Computed values

LaRuIrB2 in I-4m2; r2SCAN+rVV10; density of states N(E) averaged over approximately EF ± 0.2 eV 0.242 states/eV per atom
orthorhombic RuB2, +0.75% shear strain between [001] and [100]; HSE06; density of states N(E) averaged over approximately EF ± 0.2 eV 0.119 states/eV per atom; strain energy 0.186 meV/atom; τ_shear 0.900 GPa
Ni4Cu3 in R3, rhombohedral, on the lattice of Pt4Cu3; LDA; density of states N(E) averaged over approximately EF ± 0.2 eV 1.448 states/eV per atom; spin polarisation in the vicinity of the Fermi level -65.38 %; max. atomic spin moment ms 0.475 μ_B
CdSnSe in P3m1; LDA; density of states N(E) averaged over approximately EF ± 0.2 eV 0.337 states/eV per atom; mean Fermi velocity ⟨vF⟩ 7.928 10⁵ m/s; Hill shear modulus 21.41 GPa; polycrystalline Young's modulus (Hill) 56.56 GPa; single-crystal elastic constant C11 80.77 GPa; single-crystal elastic constant C12 24.37 GPa
FeGe2 in I4/mcm, -1.6% uniaxial strain along [001]; PBEsol+SOC; density of states N(E) averaged over approximately EF ± 0.2 eV 0.477 states/eV per atom; max. atomic spin moment ms 1.327 μ_B; largest magnitude of the atomic orbital moment μL 0.022 μ_B; vs experiment: unstrained FeGe2 (I4/mcm): ordered moment 1.2 μB (for Fe)
PtNO2F6 in Cmmm, orthorhombic, at 3 GPa; r²SCAN; density of states N(E) averaged over approximately EF ± 0.2 eV 0.511 states/eV per atom; spin polarisation in the vicinity of the Fermi level -93.66 %; max. atomic spin moment ms 0.414 μ_B
Rh3Al5 in P4mm, tetragonal, on the lattice of Ag3Al5; r2SCAN+SOC; density of states N(E) averaged over approximately EF ± 0.2 eV 0.432 states/eV per atom
TaRuRhGa in F-43m, cubic; HSE06; density of states N(E) averaged over approximately EF ± 0.2 eV 0.733 states/eV per atom; mean Fermi velocity ⟨vF⟩ 2.990 10⁵ m/s; single-crystal elastic constant C11 94.00 GPa; single-crystal elastic constant C12 332.5 GPa; single-crystal elastic constant C44 109.1 GPa
Sc4Au3In in R-3m, +2% biaxial strain in the (10-10) plane; LDA; density of states N(E) averaged over approximately EF ± 0.2 eV 0.868 states/eV per atom; strain energy 8.346 meV/atom; direction-averaged in-plane stress σip (positive for tension) 3.373 GPa
HfZrMo2Ge2 in I4mm, tetragonal; LDA; density of states N(E) averaged over approximately EF ± 0.2 eV 0.556 states/eV per atom
CaNi2AgZn2 in P-3m1; HSE03; density of states N(E) averaged over approximately EF ± 0.2 eV 0.386 states/eV per atom; Hill shear modulus 27.45 GPa; polycrystalline Young's modulus (Hill) 72.53 GPa; single-crystal elastic constant C11 135.0 GPa; single-crystal elastic constant C12 72.57 GPa; single-crystal elastic constant C13 45.92 GPa
Pt in R-3m; r²SCAN; density of states N(E) averaged over approximately EF ± 0.2 eV 1.713 states/eV per atom; mean Fermi velocity ⟨vF⟩ 3.785 10⁵ m/s; Drude plasma energy ħω_p averaged over directions 7.689 eV; in-plane Drude plasma frequency 8.187 eV; unscreened plasma frequency along c 6.580 eV; product of resistivity and electron mean free path, averaged over directions 4.375 10⁻¹⁶ Ω m²; vs experiment: Pt (Fm-3m): plasma energy 6.6 eV (300 K, infrared Drude fit); Pt (fcc, Fm-3m): plasma energy 5.15 eV (optical)
D022 TaPd3 in I4/mmm, tetragonal; LDA; density of states N(E) averaged over approximately EF ± 0.2 eV 0.353 states/eV per atom; mean Fermi velocity ⟨vF⟩ 5.345 10⁵ m/s
ordered NbAs0.25P0.75 in C2, monoclinic; PBEsol; density of states N(E) averaged over approximately EF ± 0.2 eV 0.117 states/eV per atom; Hill shear modulus 112.6 GPa; polycrystalline Young's modulus (Hill) 283.6 GPa; Hill-averaged Poisson ratio 0.260; polycrystalline longitudinal sound velocity 7.027 km/s; S-wave velocity of the polycrystalline material 4.004 km/s
ZrTiNi2Ge4 in P4mm, tetragonal; HSE06 (remark: doubtful: the cells may be in different spin or electronic states, so their differences needn't come from the stated change); density of states N(E) averaged over approximately EF ± 0.2 eV 0.428 states/eV per atom
NbAuPd in Cmme, orthorhombic; rMS-RPBEl; density of states N(E) averaged over approximately EF ± 0.2 eV 0.671 states/eV per atom